Computed values

We ran optB86b-vdW on ordered PdSi0.25Ge0.75 (P2_1/m) and found that its theoretical Eg is 0.00 eV. When BN (boron nitride) (P-6m2) is calculated with DFT (LDA), the theoretical Eg is 4.23 eV. As measured, it has an optical gap of 6.04 eV (deep-UV cryogenic micro-photoluminescence of the exciton). When the (1 1 0) face of MoRuSi (F-43m) (film 8.1 angstroms in thickness) is calculated with DFT (r2SCAN), the theoretical Eg is 0.00 eV. We ran DFT-PBE on W4NbMoC6 (Cm) and found that its theoretical Eg is 0.00 eV. We ran HSE06@PBE on the (100) surface of β-Ga2O3 (C2/m) (11.9 Å film) and found that its theoretical Eg is 3.99 eV. In the lab, bulk Ga2O3 (β, C2/m) shows an optical gap of 4.7 eV (single crystal, (100) face, UV transmission). When a sheet of InSbSeTe2 (R3m) (2 layers) is calculated with PBE+D3(BJ), the theoretical Eg is 0.29 eV. When the (0 1 0) face of Cs4NF (C2/m) (film 4.5 angstroms in thickness) is calculated with WC (remark: doubtful), the theoretical Eg is 0.30 eV. When the (110) surface of fluorite CdF2 (Fm-3m) (3.9 Å film) is calculated with HSE06@PBE, the theoretical Eg is 5.22 eV. In the lab, bulk CdF2 (Fm-3m) shows a band gap of 7.8 eV (an indirect gap, at an unstated temperature). We ran HSE03 on the (11-20) face of Pb5S2Se2Te (R-3m) (film 4.3 angstroms in thickness) and found that its theoretical Eg is 1.86 eV. When Be2Ge2As3P (Pm) is calculated with DFT-PBE, the theoretical Eg is 0.00 eV. We ran DFT (LDA) on a two-dimensional crystal of CdZnCl2Br2 (Cm) (1-layer) and found that its theoretical Eg is 3.50 eV. We ran PBE+D4 on a sheet of Ga4SeS3 and found that its theoretical Eg is 2.16 eV.